Relaxed structures from a DFT study of interstitial Ta in InSe (R3m)

They can include metastable forms and reference structures, such as a clean host or a free molecule. Learned potentials proposed many of the starting structures, and made any amorphous part.

A periodic cell (In24Se24Ta, charge +1, atomic moments summing to 1.4 μB), relaxed in r2SCAN+rVV10 with forces of up to 0.14 eV/Å left:
49
Lattice="-8.0384 2.3205 -8.4174 -2.0096 -8.1217 -8.4174 -10.048 1.1602 8.4174" pbc="T T T"
In -10.048 -5.816 -14.11
Se -10.072 -3.498 -12.834
Se -6.061 -5.916 -9.798
Se -12.156 -2.243 -9.801
Se -10.096 -5.826 -9.734
Se -8.164 -2.337 -9.746
In -16.04 -4.666 -8.453
In -8.033 -4.685 -8.544
In -12.105 -4.639 -8.464
In -10.126 -1.016 -8.461
In -13.842 -0.997 -8.034
In -6.062 -1.135 -5.857
In -7.97 -4.844 -5.77
In -4.03 -4.743 -5.781
In -16.09 -4.644 -5.658
In -12.03 -4.605 -5.664
In -10.016 -1.132 -5.651
In -14.049 -1.166 -5.283
Se -7.858 -2.528 -4.463
Se -4.151 -2.4 -4.467
Se -14.052 -5.771 -4.385
Se -10.027 -5.801 -4.41
Se -6.041 1.093 -4.439
Se -10.045 1.176 -4.4
Se -16.166 -2.378 -4.299
Se -11.942 -2.352 -4.29
Se -14.036 1.247 -4.288
Se -5.958 -5.667 -4.202
Ta -6.071 -3.374 -2.718
Se -14.096 -1.204 -1.358
Se -6.088 -1.187 -1.356
Se -1.884 -1.099 -1.436
Se -16.027 2.384 -1.385
Se -11.985 -4.632 -1.345
Se -10.105 -1.117 -1.301
Se -12.066 2.272 -1.304
Se -7.87 -4.499 -1.1
In -14.1 -3.569 -0.155
In -16.145 0.015 -0.212
In -11.991 -6.94 -0.061
In -3.929 -0.129 -0.062
In -10.072 -3.4 -0.012
In -12.153 -0.041 0.002
In -8.131 0.004 0.018
In -4.001 0.021 2.743
In -10.062 -3.493 2.773
In -12.045 0.021 2.819
In -8.043 -0.031 2.813
Se -10.066 -1.186 4.07

A periodic cell (In24Se24Ta, atomic moments summing to 0.7 μB), relaxed in r2SCAN+rVV10 with forces of up to 0.15 eV/Å left:
49
Lattice="-8.0384 2.3205 -8.4174 -2.0096 -8.1217 -8.4174 -10.048 1.1602 8.4174" pbc="T T T"
In -10.1 -5.811 -14.146
Se -10.029 -3.467 -12.926
Se -11.922 -2.611 -10.275
Se -10.057 -5.829 -9.685
Se -6.084 -5.776 -9.735
Se -8.228 -2.229 -9.707
In -12.09 -4.608 -8.484
In -8.087 -4.544 -8.494
In -10.413 -1.074 -8.464
In -6.166 -1.144 -8.511
In -16.017 -4.662 -8.394
In -13.43 -1.028 -8.086
In -4.029 -4.694 -5.76
In -8.05 -4.641 -5.716
In -12.064 -4.547 -5.666
In -18.012 -1.199 -5.703
In -6.204 -1.156 -5.725
In -12.092 2.219 -5.686
In -16.107 -4.634 -5.601
In -9.871 -1.168 -5.641
In -14.108 -1.244 -5.403
Se -10.059 -5.807 -4.457
Se -14.054 -5.784 -4.369
Se -6.033 -5.747 -4.375
Se -4.175 -2.396 -4.398
Se -6.1 1.149 -4.432
Se -10.076 1.225 -4.38
Se -11.949 -2.323 -4.288
Se -14.063 1.194 -4.288
Se -16.194 -2.392 -4.213
Se -7.8 -2.549 -4.116
Ta -5.919 -3.499 -2.421
Se -6.033 -0.97 -1.639
Se -2.007 -1.08 -1.4
Se -7.928 -4.66 -1.329
Se -12.008 -4.609 -1.32
Se -14.129 -1.142 -1.294
Se -10.077 -1.122 -1.272
Se -12.069 2.241 -1.264
Se -16.045 2.365 -1.298
In -14.081 -3.493 -0.115
In -9.971 -3.454 -0.076
In -4.035 -0.013 -0.101
In -12.133 -0.048 0.043
In -8.006 -0.046 -0.04
In -7.99 -0.033 2.755
In -12.049 -0.004 2.856
Se -10.015 -1.198 4.013
In -10.061 1.171 8.336

A periodic cell (In24Se24Ta, charge +2, net moment 3 μB), relaxed in HSE06:
49
Lattice="-8.0384 2.3205 -8.4174 -2.0096 -8.1217 -8.4174 -10.048 1.1602 8.4174" pbc="T T T"
In -10.022 -5.798 -14.095
Se -10.058 -3.476 -12.848
Se -6.045 -5.867 -9.797
Se -10.095 -5.825 -9.75
Se -8.104 -2.324 -9.784
Se -12.155 -2.245 -9.6
In -8.049 -4.665 -8.573
In -16.049 -4.689 -8.457
In -12.1 -4.69 -8.453
In -10.003 -1.128 -8.423
In -14.064 -1.138 -8.04
In -8.056 -4.713 -5.806
In -3.96 -4.689 -5.828
In -6.021 -1.09 -5.85
In -16.072 -4.641 -5.661
In -12.042 -4.632 -5.657
In -10.062 -1.155 -5.598
In -12.053 2.27 -5.616
In -14.063 -1.157 -5.286
Se -7.876 -2.417 -4.485
Se -4.149 -2.402 -4.486
Se -14.054 -5.791 -4.388
Se -10.015 -5.788 -4.423
Se -5.989 -5.668 -4.432
Se -6.018 1.125 -4.432
Se -10.017 1.171 -4.376
Se -16.154 -2.369 -4.314
Se -11.973 -2.372 -4.28
Se -14.067 1.257 -4.278
Ta -6.01 -3.445 -2.752
Se -11.996 -4.657 -1.358
Se -14.065 -1.175 -1.374
Se -16.056 2.375 -1.365
Se -1.982 -1.158 -1.276
Se -10.1 -1.142 -1.3
Se -12.066 2.279 -1.31
Se -7.913 -4.561 -1.184
Se -6.039 -1.252 -1.187
In -14.063 -3.524 -0.184
In -16.101 0.012 -0.202
In -12.01 -6.941 -0.043
In -10.078 -3.431 -0.033
In -12.129 -0.03 -0.016
In -8.128 0.005 -0.02
In -3.957 0.014 -0.02
In -10.047 -3.477 2.759
In -12.031 0.021 2.799
In -8.039 0.001 2.776
Se -10.045 -1.163 4.037

A periodic cell (In24Se24Ta, net moment 1 μB), relaxed in HSE06 with forces of up to 0.22 eV/Å left:
49
Lattice="-8.0384 2.3205 -8.4174 -2.0096 -8.1217 -8.4174 -10.048 1.1602 8.4174" pbc="T T T"
In -10.09 -5.817 -14.088
Se -10.012 -3.506 -12.844
Se -12.108 -2.685 -10.332
Se -10.049 -5.849 -9.64
Se -6.042 -5.785 -9.629
Se -8.197 -2.213 -9.571
In -12.067 -4.586 -8.488
In -16.078 -4.582 -8.422
In -8.078 -4.577 -8.441
In -6.093 -1.173 -8.405
In -13.826 -1.147 -8.18
In -10.268 -1.075 -8.18
In -16.102 -4.583 -5.654
In -8.067 -4.614 -5.675
In -12.042 -4.53 -5.679
In -18.044 -1.18 -5.653
In -4.024 -4.722 -5.636
In -6.101 -1.143 -5.616
In -12.048 2.241 -5.633
In -14.137 -1.234 -5.419
In -9.961 -1.167 -5.425
Se -6.085 -5.848 -4.464
Se -10.072 -5.789 -4.434
Se -14.047 -5.72 -4.449
Se -4.006 -2.326 -4.375
Se -6.048 1.192 -4.422
Se -14.043 1.17 -4.3
Se -10.035 1.219 -4.28
Se -16.18 -2.373 -4.214
Se -7.952 -2.396 -4.238
Se -12.027 -2.342 -4.233
Se -6.025 -0.923 -1.67
Se -1.995 -0.945 -1.731
Ta -4.026 -2.536 -1.643
Se -12.035 -4.647 -1.235
Se -7.868 -4.562 -1.172
Se -14.096 -1.16 -1.221
Se -10.031 -1.176 -1.211
Se -16.082 2.323 -1.223
Se -12.084 2.283 -1.212
In -14.057 -3.487 0
In -9.97 -3.529 -0.006
In -7.967 -0.064 0.003
In -0.088 -0.055 -0.044
In -12.07 -0.03 0.026
In -4.002 -0.029 -0.011
In -11.983 0.048 2.806
In -7.969 -0.016 2.793
Se -9.996 -1.168 4.022

A periodic cell (In24Se24Ta, charge -1), relaxed in HSE06 with forces of up to 0.26 eV/Å left:
49
Lattice="-8.0384 2.3205 -8.4174 -2.0096 -8.1217 -8.4174 -10.048 1.1602 8.4174" pbc="T T T"
In -10.164 -5.824 -14.165
Se -10.034 -3.534 -12.86
Se -12.017 -2.557 -10.283
Se -10.035 -5.822 -9.642
Se -8.143 -2.261 -9.557
Se -6.014 -5.976 -9.516
In -12.022 -4.507 -8.503
In -4.039 -4.694 -8.381
In -16.046 -4.557 -8.422
In -8.014 -4.64 -8.443
In -6.075 -1.176 -8.382
In -13.807 -1.019 -8.205
In -10.23 -1.041 -8.235
In -16.112 -4.582 -5.661
In -8.086 -4.634 -5.682
In -12.063 -4.517 -5.699
In -18.057 -1.228 -5.679
In -4.064 -4.718 -5.591
In -6.129 -1.149 -5.594
In -10.021 -1.165 -5.471
In -12.111 2.341 -5.459
In -14.176 -1.172 -5.434
Se -10.107 -5.81 -4.46
Se -14.058 -5.711 -4.455
Se -6.1 1.22 -4.473
Se -4.012 -2.303 -4.365
Se -6.122 -5.733 -4.314
Se -8.026 -2.403 -4.285
Se -12.077 -2.324 -4.255
Se -10.029 1.199 -4.26
Se -16.189 -2.381 -4.218
Se -14.113 1.173 -4.185
Se -1.78 -1.078 -1.937
Se -6.169 -1.031 -1.83
Ta -3.97 -2.33 -1.613
Se -12.036 -4.613 -1.236
Se -7.835 -4.545 -1.177
Se -14.093 -1.189 -1.188
Se -10.027 -1.162 -1.171
Se -16.036 2.323 -1.195
Se -12.045 2.309 -1.194
In -7.875 -0.066 -0.056
In -0.132 -0.072 -0.144
In -9.952 -3.537 -0.021
In -12.068 -0.018 0.038
In -4.021 -0.288 0.202
In -7.933 -0.031 2.74
In -11.99 0.05 2.815
Se -9.971 -1.196 3.934

A periodic cell (In24Se24Ta, charge -3), relaxed in HSE06 with forces of up to 0.32 eV/Å left:
49
Lattice="-8.0384 2.3205 -8.4174 -2.0096 -8.1217 -8.4174 -10.048 1.1602 8.4174" pbc="T T T"
In -10.156 -5.853 -14.164
Se -10.051 -3.56 -12.886
Se -12.009 -2.555 -10.277
Se -6.049 -5.935 -9.583
Se -10.047 -5.832 -9.648
Se -8.165 -2.193 -9.461
In -16.05 -4.559 -8.46
In -8.043 -4.63 -8.494
In -11.962 -4.473 -8.455
In -4.06 -4.694 -8.446
In -6.041 -1.145 -8.343
In -10.359 -0.908 -8.231
In -8.12 -4.776 -5.744
In -4.06 -4.768 -5.668
In -16.083 -4.574 -5.709
In -18.067 -1.217 -5.675
In -12.016 -4.504 -5.645
In -6.088 -1.177 -5.553
In -10.092 -1.171 -5.49
In -14.179 -1.084 -5.505
In -12.03 2.278 -5.537
Se -14.05 -5.757 -4.524
Se -8.082 -2.475 -4.461
Se -3.926 -2.359 -4.496
Se -6.061 1.235 -4.507
Se -6.101 -5.769 -4.366
Se -10.101 -5.724 -4.312
Se -16.154 -2.378 -4.273
Se -14.156 1.248 -4.282
Se -12.144 -2.289 -4.233
Se -9.966 1.147 -4.207
Se -6.161 -1.266 -2.29
Se -1.841 -0.998 -1.96
Ta -4.008 -2.307 -1.752
Se -12.024 -4.61 -1.236
Se -7.874 -4.552 -1.202
Se -14.043 -1.139 -1.17
Se -9.831 -1.133 -1.166
Se -16.076 2.34 -1.181
Se -11.994 2.332 -1.169
In -0.227 -0.068 -0.127
In -9.949 -3.482 -0.027
In -7.444 -0.071 -0.024
In -11.894 -0.033 -0.016
In -5.821 -3.221 0.12
In -4.391 -0.287 0.141
In -8.21 0.048 2.726
In -11.877 -0.025 2.753
Se -10.079 -1.322 4.134

A periodic cell (In24Se24Ta, charge +5), relaxed in HSE06:
49
Lattice="-8.0384 2.3205 -8.4174 -2.0096 -8.1217 -8.4174 -10.048 1.1602 8.4174" pbc="T T T"
In -10.024 -5.797 -14.053
Se -10.01 -3.47 -12.797
Se -6.043 -5.851 -9.76
Se -10.076 -5.804 -9.718
Se -8.069 -2.33 -9.75
Se -12.239 -2.204 -9.669
In -8.036 -4.658 -8.558
In -16.031 -4.694 -8.459
In -12.118 -4.693 -8.455
In -10.009 -1.099 -8.531
In -20.058 -4.624 -8.413
In -14.088 -1.119 -8.016
In -5.997 -1.011 -5.766
In -12.09 2.016 -5.773
In -8.135 -4.734 -5.746
In -3.895 -4.699 -5.743
In -16.057 -4.612 -5.65
In -10.237 -1.094 -5.7
In -12.071 -4.596 -5.644
In -14.089 -1.162 -5.228
Se -14.06 -5.801 -4.38
Se -10.068 -5.815 -4.398
Se -10.05 1.166 -4.368
Se -5.998 1.171 -4.357
Se -6.008 -5.697 -4.257
Se -16.156 -2.371 -4.266
Se -7.892 -2.397 -4.331
Se -4.135 -2.385 -4.272
Se -11.974 -2.36 -4.245
Se -14.052 1.271 -4.245
Ta -6.018 -3.518 -3.061
Se -10.072 -1.147 -1.364
Se -1.938 -1.143 -1.359
Se -12.059 2.309 -1.36
Se -12.026 -4.656 -1.297
Se -7.838 -4.529 -1.275
Se -6.07 -1.339 -1.28
Se -14.095 -1.183 -1.341
Se -16.067 2.37 -1.314
In -16.092 0.018 -0.167
In -3.964 -0.047 -0.166
In -14.078 -3.509 -0.149
In -10.066 -3.411 -0.06
In -12.099 -0.017 -0.126
In -8.136 -0.002 -0.038
In -10 -3.489 2.744
In -11.838 0.119 2.672
In -8.017 -0.028 2.771
Se -10.037 -1.178 4.028

A periodic cell (In24Se24Ta, charge -2, net moment 1 μB), relaxed in HSE06 with forces of up to 0.27 eV/Å left:
49
Lattice="-8.0384 2.3205 -8.4174 -2.0096 -8.1217 -8.4174 -10.048 1.1602 8.4174" pbc="T T T"
In -10.167 -5.836 -14.187
Se -10.048 -3.548 -12.884
Se -12.019 -2.551 -10.288
Se -6.035 -5.961 -9.554
Se -10.035 -5.838 -9.64
Se -8.157 -2.226 -9.537
In -16.045 -4.555 -8.455
In -8.028 -4.627 -8.481
In -11.99 -4.488 -8.487
In -4.048 -4.697 -8.429
In -6.058 -1.16 -8.399
In -10.291 -0.975 -8.25
In -13.83 -0.944 -8.256
In -8.102 -4.684 -5.726
In -16.102 -4.578 -5.699
In -12.048 -4.513 -5.682
In -18.069 -1.233 -5.7
In -4.064 -4.742 -5.644
In -6.114 -1.159 -5.615
In -10.052 -1.173 -5.495
In -14.173 -1.138 -5.477
In -12.096 2.312 -5.497
Se -14.062 -5.733 -4.493
Se -6.087 1.221 -4.511
Se -10.102 -5.768 -4.403
Se -6.117 -5.747 -4.353
Se -8.041 -2.426 -4.373
Se -3.988 -2.325 -4.443
Se -16.178 -2.38 -4.259
Se -10.011 1.176 -4.256
Se -12.101 -2.309 -4.25
Se -14.135 1.196 -4.217
Se -6.164 -1.135 -2.089
Se -1.802 -1.058 -1.98
Ta -3.99 -2.308 -1.699
Se -12.034 -4.612 -1.261
Se -7.849 -4.542 -1.199
Se -14.06 -1.166 -1.196
Se -9.913 -1.14 -1.166
Se -16.056 2.339 -1.205
Se -12.017 2.327 -1.2
In -0.192 -0.071 -0.158
In -9.955 -3.513 -0.046
In -7.629 -0.088 -0.043
In -11.975 -0.018 -0.006
In -4.196 -0.293 0.173
In -8.042 -0.002 2.746
In -11.953 0.02 2.768
Se -10.028 -1.255 4.001

A periodic cell (In24Se24Ta, charge +4, net moment 1 μB), relaxed in HSE06:
49
Lattice="-8.0384 2.3205 -8.4174 -2.0096 -8.1217 -8.4174 -10.048 1.1602 8.4174" pbc="T T T"
In -10.016 -5.791 -14.056
Se -10.03 -3.456 -12.822
Se -6.058 -5.867 -9.767
Se -10.089 -5.81 -9.774
Se -8.092 -2.33 -9.762
Se -12.196 -2.201 -9.648
In -16.043 -4.7 -8.46
In -12.114 -4.704 -8.492
In -8.062 -4.668 -8.547
In -20.053 -4.621 -8.42
In -9.983 -1.101 -8.449
In -14.076 -1.132 -8.003
In -8.094 -4.723 -5.771
In -3.968 -4.721 -5.754
In -6.048 -1.059 -5.788
In -16.062 -4.635 -5.655
In -12.055 -4.619 -5.685
In -12.052 2.17 -5.655
In -10.125 -1.114 -5.617
In -14.069 -1.155 -5.214
Se -14.049 -5.801 -4.398
Se -10.055 -5.816 -4.439
Se -7.904 -2.429 -4.392
Se -4.128 -2.373 -4.362
Se -6.002 1.144 -4.383
Se -6.038 -5.683 -4.32
Se -16.153 -2.375 -4.293
Se -11.967 -2.383 -4.273
Se -10.021 1.177 -4.339
Se -14.07 1.278 -4.265
Ta -5.936 -3.439 -2.899
Se -14.107 -1.188 -1.356
Se -10.099 -1.154 -1.362
Se -12.079 2.284 -1.358
Se -12.028 -4.654 -1.309
Se -7.84 -4.533 -1.267
Se -6.036 -1.319 -1.266
Se -1.96 -1.15 -1.306
Se -16.069 2.373 -1.334
In -16.11 0.015 -0.172
In -14.094 -3.514 -0.145
In -10.068 -3.423 -0.064
In -12.128 -0.034 -0.098
In -8.145 0.007 -0.076
In -3.938 -0.008 -0.062
In -10.014 -3.488 2.737
In -8.025 -0.015 2.733
In -11.898 0.08 2.703
Se -10.027 -1.175 4.012

A periodic cell (In24Se24Ta, charge +1), relaxed in HSE06 with forces of up to 0.13 eV/Å left:
49
Lattice="-8.0384 2.3205 -8.4174 -2.0096 -8.1217 -8.4174 -10.048 1.1602 8.4174" pbc="T T T"
In -10.044 -5.802 -14.118
Se -10.003 -3.477 -12.87
Se -12.045 -2.307 -9.974
Se -10.084 -5.792 -9.697
Se -6.039 -5.809 -9.749
Se -8.132 -2.299 -9.709
In -16.062 -4.598 -8.47
In -12.118 -4.602 -8.504
In -8.037 -4.624 -8.513
In -10.152 -1.122 -8.405
In -14.081 -1.188 -8.148
In -8.008 -4.739 -5.743
In -3.98 -4.685 -5.727
In -16.064 -4.626 -5.664
In -12.046 -4.591 -5.697
In -18.014 -1.19 -5.687
In -6.101 -1.16 -5.729
In -9.946 -1.123 -5.571
In -13.978 -1.192 -5.35
Se -10.05 -5.854 -4.518
Se -14.035 -5.767 -4.395
Se -4.156 -2.401 -4.366
Se -6.029 1.143 -4.449
Se -10.032 1.227 -4.369
Se -5.979 -5.647 -4.296
Se -7.876 -2.542 -4.278
Se -16.086 -2.355 -4.307
Se -11.924 -2.376 -4.273
Se -14.054 1.214 -4.317
Ta -6.065 -3.378 -2.432
Se -8.201 -4.742 -1.646
Se -5.966 -0.995 -1.56
Se -12.026 -4.634 -1.294
Se -14.083 -1.168 -1.283
Se -10.104 -1.148 -1.265
Se -2.002 -1.135 -1.302
Se -16.059 2.324 -1.293
Se -12.086 2.266 -1.273
In -14.078 -3.511 -0.087
In -9.992 -3.489 -0.072
In -16.139 -0.014 -0.093
In -8.041 -0.03 -0.102
In -12.124 -0.028 0.044
In -3.992 0.009 -0.023
In -8.005 -0.07 2.696
In -4.009 0.021 2.808
In -12.052 0.008 2.858
Se -10.012 -1.193 3.996
In -10.036 1.158 8.361

A periodic cell (In24Se24Ta, charge +1, net moment 2 μB), relaxed in HSE06:
49
Lattice="-8.0384 2.3205 -8.4174 -2.0096 -8.1217 -8.4174 -10.048 1.1602 8.4174" pbc="T T T"
In -10.02 -5.795 -14.112
Se -10.001 -3.474 -12.87
Se -11.96 -2.353 -9.88
Se -10.088 -5.794 -9.684
Se -6.028 -5.801 -9.721
Se -8.078 -2.316 -9.704
In -16.071 -4.617 -8.519
In -12.112 -4.61 -8.477
In -8.047 -4.647 -8.496
In -10.072 -1.176 -8.407
In -14.079 -1.145 -8.17
In -8.032 -4.689 -5.723
In -3.978 -4.664 -5.709
In -16.052 -4.606 -5.716
In -12.065 -4.623 -5.683
In -6.006 -1.113 -5.743
In -10.062 -1.178 -5.57
In -12.071 2.298 -5.601
In -13.987 -1.161 -5.375
Se -10.051 -5.835 -4.494
Se -5.993 1.179 -4.458
Se -14.072 -5.783 -4.4
Se -7.879 -2.404 -4.373
Se -4.133 -2.389 -4.351
Se -10.015 1.179 -4.39
Se -5.997 -5.695 -4.331
Se -16.084 -2.349 -4.344
Se -14.064 1.23 -4.274
Se -11.971 -2.399 -4.239
Ta -6.073 -3.426 -2.449
Se -8.224 -4.762 -1.615
Se -6.003 -0.924 -1.562
Se -12.068 -4.653 -1.293
Se -14.073 -1.168 -1.303
Se -10.08 -1.15 -1.265
Se -16.088 2.322 -1.32
Se -12.064 2.263 -1.278
Se -2.042 -1.174 -1.225
In -14.073 -3.486 -0.064
In -10.003 -3.508 -0.105
In -16.096 0.005 -0.096
In -8.019 -0.032 -0.085
In -12.105 -0.036 0.024
In -4.051 0.021 -0.021
In -9.984 -3.502 2.697
In -8.008 -0.053 2.711
In -12.044 0.001 2.837
Se -10.019 -1.197 3.996
In -10.041 1.156 8.373

A periodic cell (In24Se24Ta, charge -1, net moment 2 μB), relaxed in HSE06:
49
Lattice="-8.0384 2.3205 -8.4174 -2.0096 -8.1217 -8.4174 -10.048 1.1602 8.4174" pbc="T T T"
In -10.087 -5.835 -14.171
Se -10.001 -3.496 -12.961
Se -11.89 -2.692 -10.266
Se -6.076 -5.74 -9.697
Se -8.207 -2.249 -9.692
Se -10.066 -5.824 -9.618
In -12.114 -4.598 -8.476
In -8.088 -4.54 -8.452
In -6.166 -1.169 -8.488
In -10.457 -1.095 -8.529
In -16.034 -4.595 -8.436
In -13.396 -0.953 -8.105
In -4.018 -4.693 -5.729
In -8.041 -4.628 -5.674
In -12.084 -4.532 -5.67
In -9.878 -1.224 -5.691
In -6.149 -1.175 -5.707
In -16.102 -4.612 -5.644
In -14.114 -1.193 -5.433
Se -10.085 -5.792 -4.474
Se -10.075 1.193 -4.45
Se -6.073 1.152 -4.464
Se -14.069 -5.769 -4.387
Se -6.019 -5.752 -4.381
Se -4.148 -2.413 -4.369
Se -11.973 -2.316 -4.303
Se -14.062 1.235 -4.281
Se -16.184 -2.379 -4.249
Se -7.741 -2.532 -4.117
Ta -5.882 -3.486 -2.381
Se -6.077 -0.932 -1.573
Se -8.03 -4.717 -1.467
Se -2.025 -1.073 -1.414
Se -12.006 -4.601 -1.285
Se -14.118 -1.146 -1.253
Se -16.05 2.329 -1.268
Se -10.098 -1.134 -1.23
Se -12.086 2.221 -1.22
In -14.065 -3.492 -0.081
In -9.901 -3.492 -0.089
In -4.053 -0.003 -0.125
In -8.027 -0.054 -0.023
In -12.133 -0.054 0.081
In -9.969 -3.503 2.695
In -4.061 -0.093 2.709
In -8.004 -0.022 2.764
In -12.065 -0.008 2.888
Se -10.021 -1.198 4.017
In -10.073 1.159 8.312

A periodic cell (In24Se24Ta, charge +3, net moment 2 μB), relaxed in DD-RSH-CAM:
49
Lattice="-8.0384 2.3205 -8.4174 -2.0096 -8.1217 -8.4174 -10.048 1.1602 8.4174" pbc="T T T"
In -10.017 -5.789 -14.07
Se -10.049 -3.465 -12.825
Se -6.049 -5.874 -9.799
Se -10.085 -5.814 -9.776
Se -8.092 -2.323 -9.793
Se -12.201 -2.22 -9.594
In -8.045 -4.661 -8.577
In -16.039 -4.701 -8.462
In -12.103 -4.71 -8.473
In -9.987 -1.118 -8.457
In -14.081 -1.139 -7.975
In -8.077 -4.702 -5.79
In -3.948 -4.688 -5.802
In -6.024 -1.073 -5.814
In -12.053 -4.633 -5.656
In -16.067 -4.64 -5.645
In -10.097 -1.134 -5.614
In -12.052 2.231 -5.63
In -14.076 -1.15 -5.19
Se -14.055 -5.8 -4.38
Se -10.027 -5.797 -4.426
Se -6.003 -5.678 -4.409
Se -7.9 -2.401 -4.443
Se -4.137 -2.389 -4.442
Se -6.013 1.137 -4.4
Se -10.019 1.172 -4.358
Se -16.169 -2.376 -4.286
Se -11.966 -2.378 -4.268
Se -14.068 1.284 -4.259
Ta -6.001 -3.466 -2.799
Se -12.004 -4.658 -1.358
Se -14.084 -1.18 -1.382
Se -16.054 2.377 -1.36
Se -1.965 -1.156 -1.308
Se -10.101 -1.148 -1.341
Se -12.067 2.278 -1.343
Se -7.869 -4.551 -1.217
Se -6.035 -1.308 -1.223
In -14.071 -3.523 -0.183
In -16.1 0.016 -0.192
In -10.078 -3.428 -0.058
In -12.13 -0.035 -0.059
In -8.136 0.007 -0.063
In -3.94 -0.002 -0.054
In -12.007 -6.939 -0.036
In -10.039 -3.48 2.758
In -11.989 0.037 2.771
In -8.034 -0.002 2.758
Se -10.034 -1.165 4.03

A periodic cell (In24Se24Ta, charge +2, net moment 3 μB), relaxed in DD-RSH-CAM:
49
Lattice="-8.0384 2.3205 -8.4174 -2.0096 -8.1217 -8.4174 -10.048 1.1602 8.4174" pbc="T T T"
In -10.022 -5.798 -14.085
Se -10.058 -3.476 -12.838
Se -6.046 -5.867 -9.807
Se -10.095 -5.824 -9.761
Se -8.103 -2.324 -9.795
Se -12.155 -2.244 -9.6
In -8.049 -4.665 -8.583
In -16.05 -4.688 -8.464
In -12.098 -4.69 -8.461
In -10.002 -1.128 -8.432
In -14.065 -1.137 -8.04
In -8.057 -4.711 -5.8
In -3.959 -4.69 -5.822
In -6.021 -1.09 -5.844
In -16.071 -4.642 -5.65
In -12.042 -4.633 -5.648
In -10.066 -1.153 -5.591
In -12.052 2.266 -5.609
In -14.062 -1.157 -5.271
Se -7.883 -2.412 -4.483
Se -4.143 -2.398 -4.486
Se -14.053 -5.791 -4.378
Se -10.014 -5.787 -4.414
Se -5.99 -5.677 -4.432
Se -6.018 1.124 -4.421
Se -10.016 1.171 -4.364
Se -16.155 -2.37 -4.304
Se -11.971 -2.374 -4.269
Se -14.066 1.259 -4.267
Ta -6.01 -3.447 -2.758
Se -11.996 -4.657 -1.367
Se -14.065 -1.174 -1.384
Se -16.057 2.375 -1.374
Se -1.983 -1.158 -1.287
Se -10.098 -1.143 -1.31
Se -12.065 2.281 -1.32
Se -7.914 -4.562 -1.186
Se -6.039 -1.252 -1.19
In -14.064 -3.524 -0.194
In -16.102 0.012 -0.213
In -12.011 -6.941 -0.051
In -10.078 -3.431 -0.041
In -12.127 -0.028 -0.027
In -8.127 0.006 -0.028
In -3.958 0.013 -0.029
In -10.047 -3.477 2.769
In -12.027 0.023 2.806
In -8.039 0.001 2.786
Se -10.044 -1.163 4.048

A periodic cell (In24Se24Ta, net moment 1 μB), relaxed in DD-RSH-CAM with forces of up to 0.12 eV/Å left:
49
Lattice="-8.0384 2.3205 -8.4174 -2.0096 -8.1217 -8.4174 -10.048 1.1602 8.4174" pbc="T T T"
In -10.087 -5.816 -14.077
Se -10.012 -3.505 -12.832
Se -12.107 -2.683 -10.327
Se -10.048 -5.849 -9.649
Se -6.043 -5.783 -9.639
Se -8.201 -2.212 -9.583
In -12.068 -4.593 -8.495
In -16.078 -4.582 -8.431
In -8.078 -4.575 -8.45
In -6.096 -1.172 -8.418
In -13.827 -1.151 -8.185
In -10.268 -1.077 -8.183
In -8.067 -4.614 -5.667
In -12.043 -4.53 -5.668
In -4.023 -4.728 -5.633
In -16.103 -4.582 -5.645
In -18.045 -1.182 -5.645
In -6.108 -1.14 -5.614
In -12.048 2.24 -5.622
In -14.138 -1.234 -5.406
In -9.958 -1.167 -5.413
Se -6.085 -5.849 -4.454
Se -10.072 -5.788 -4.422
Se -14.048 -5.72 -4.437
Se -4.006 -2.324 -4.393
Se -6.047 1.19 -4.41
Se -14.044 1.17 -4.289
Se -10.033 1.219 -4.27
Se -16.181 -2.373 -4.203
Se -7.95 -2.397 -4.226
Se -12.026 -2.341 -4.224
Ta -4.026 -2.534 -1.672
Se -6.026 -0.929 -1.666
Se -1.995 -0.95 -1.726
Se -12.032 -4.647 -1.246
Se -7.866 -4.562 -1.182
Se -14.097 -1.159 -1.232
Se -10.031 -1.175 -1.221
Se -16.082 2.326 -1.234
Se -12.085 2.283 -1.223
In -14.056 -3.488 -0.013
In -9.969 -3.528 -0.015
In -7.969 -0.063 -0.003
In -0.085 -0.053 -0.049
In -12.069 -0.03 0.014
In -4.003 -0.025 -0.017
In -7.97 -0.015 2.804
In -11.976 0.051 2.809
Se -9.996 -1.169 4.031

A periodic cell (In24Se24Ta, charge -1), relaxed in DD-RSH-CAM with forces of up to 0.10 eV/Å left:
49
Lattice="-8.0384 2.3205 -8.4174 -2.0096 -8.1217 -8.4174 -10.048 1.1602 8.4174" pbc="T T T"
In -10.162 -5.823 -14.155
Se -10.035 -3.533 -12.849
Se -12.017 -2.555 -10.277
Se -10.035 -5.822 -9.652
Se -8.147 -2.26 -9.567
Se -6.015 -5.979 -9.525
In -8.014 -4.639 -8.452
In -12.023 -4.513 -8.509
In -4.039 -4.696 -8.392
In -16.045 -4.556 -8.43
In -6.077 -1.175 -8.395
In -13.808 -1.019 -8.21
In -10.228 -1.041 -8.239
In -16.112 -4.581 -5.653
In -8.087 -4.634 -5.674
In -12.064 -4.518 -5.688
In -18.057 -1.229 -5.671
In -4.064 -4.72 -5.586
In -6.135 -1.147 -5.59
In -10.02 -1.165 -5.46
In -14.177 -1.173 -5.422
In -12.11 2.341 -5.448
Se -6.099 1.219 -4.462
Se -10.107 -5.81 -4.449
Se -14.059 -5.71 -4.444
Se -4.012 -2.298 -4.377
Se -6.122 -5.733 -4.303
Se -8.026 -2.405 -4.274
Se -10.028 1.199 -4.25
Se -16.189 -2.381 -4.206
Se -12.076 -2.323 -4.246
Se -14.112 1.173 -4.176
Se -1.783 -1.08 -1.934
Se -6.166 -1.033 -1.828
Ta -3.971 -2.331 -1.642
Se -12.033 -4.612 -1.247
Se -7.833 -4.544 -1.185
Se -14.094 -1.19 -1.198
Se -10.028 -1.162 -1.181
Se -16.034 2.325 -1.205
Se -12.046 2.308 -1.204
In -0.128 -0.069 -0.152
In -7.878 -0.064 -0.063
In -9.951 -3.536 -0.029
In -12.068 -0.018 0.027
In -4.021 -0.288 0.197
In -7.933 -0.031 2.75
In -11.984 0.053 2.819
Se -9.97 -1.197 3.944
